DFT results

TiNbMoSi5 (P4/mmm); HSE06; theoretical electronic band gap: 0.00 eV
ZrVRu2 (Fm-3m); PBEsol; theoretical electronic band gap: 0.00 eV
CaRhN (P42/mmc); HISS; theoretical electronic band gap: 0.00 eV
Al2 In2 P1 Sb3 (No. 156); r2SCAN+rVV10; theoretical electronic band gap: 0.00 eV
Ga1 In1 O4 Zn1 (No. 160), +4.5% shear deformation between [0001] and [11-20]; TASK; theoretical electronic band gap: 2.63 eV; vs measured: unstrained Ga1 In1 O4 Zn1 (R-3m): band gap = 3.27 eV (powder, optical gap)
Li2 Nb1 Se6 Ta1 (No. 146); HSE06; theoretical electronic band gap: 1.28 eV
Ga1 In2 P2 Sb1 (No. 119), P = 0.5 GPa; LDA; theoretical electronic band gap: 0.00 eV
Cd4 Se1 Sn2 Te5 (No. 156); mBEEF; theoretical electronic band gap: 0.00 eV
Rb2TeO3 (P321), +1.5% biaxial strain in the (0001) plane; r2SCAN-L; theoretical electronic band gap: 3.55 eV
Br1 Cd1 I5 K1 Sb1 (No. 1); HSE06; theoretical electronic band gap: 3.14 eV
Au2 Lu1 Rh1 (No. 123), in the ScRhAu₂ lattice; r²SCAN; theoretical electronic band gap: 0.00 eV
rhombohedral Sb₂Te₃ (No. 166); LDA; theoretical electronic band gap: 0.00 eV; vs measured: band gap = 0.3 eV (300 K)
C1 N1 Ta2 V2 (No. 156); HSE06; theoretical electronic band gap: 0.00 eV
Cd1 F6 Li1 Rb1 (No. 149); HISS (remark: doubtful: a missing or small moment may come from starting with too little spin, or none); theoretical electronic band gap: 0.00 eV
As1 Cl6 K2 Tl1 (No. 146), ε_biax = +0.8% in the (11-20) plane; AK13 (remark: doubtful: the cells may differ in a second way, such as a distortion that only some of them made, so their differences needn't come from the stated change); theoretical electronic band gap: 3.22 eV
Mg2CoPtSb2 (P-4m2); HISS; theoretical electronic band gap: 0.00 eV
Ca1 O1 (No. 216); MS-B86bl; theoretical electronic band gap: 3.52 eV; vs measured: Ca1 O1 (Fm-3m): band gap = 6.9 eV (direct, from optical data)
Au1 Ga1 Ni1 Sr1 (No. 160); r²SCAN; theoretical electronic band gap: 0.00 eV
Sc3Sb2Se (Immm); HSE06; theoretical electronic band gap: 0.00 eV
Ag2 Au3 Ba1 (No. 191); r²SCAN; theoretical electronic band gap: 0.00 eV
Bi1 La1 Li2 S3 Se1 (No. 6); HSE06; theoretical electronic band gap: 2.25 eV
MgTe (F-43m), +2.4% uniaxial strain along [110]; LDA; theoretical electronic band gap: 2.32 eV; vs measured: unstrained MgTe (F-43m): band gap = 3.5 eV (quoted in the Experimental column of Table 1)
KSeO2H (P21/m), on the lattice of KSeO2F; HSE06; theoretical electronic band gap: 4.10 eV
Co1 Cu2 Sn2 (No. 156), P = 16 GPa; PBEsol+DMFT; theoretical electronic band gap: 0.00 eV
Ag2 Ir1 Sc3 (No. 164); PBEsol; theoretical electronic band gap: 0.00 eV
Bi2 O6 W1 (No. 41), P = 4 GPa; DD-PBE0+SOC; theoretical electronic band gap: 3.11 eV
Bi1 Ca2 O6 Sb1 (No. 12); PBEsol; theoretical electronic band gap: 2.22 eV
Cu1 Ru1 Zr4 (No. 123); HSE06; theoretical electronic band gap: 0.00 eV
Hf1 Pt2 S10 Ta2 (No. 12), ε_biax = +0.75% in the (100) plane; HSE06+D3(BJ); theoretical electronic band gap: 0.00 eV
Co1 P2 Si1 (No. 5); HSE06; theoretical electronic band gap: 0.00 eV
Ag2ZnGeS4 (Pc), on the lattice of Ag2ZnSiS4; LDA; theoretical electronic band gap: 1.00 eV; vs measured: unstrained Ag2ZnGeS4 (tetragonal, I-42m): band gap = 2.5 eV
NaCl-type MgSe, ε_biax = -3% in the (001) plane; PBEsol; theoretical electronic band gap: 1.65 eV; vs measured: unstrained MgSe (zinc blende, F-43m): band gap = 4.05 eV (300 K)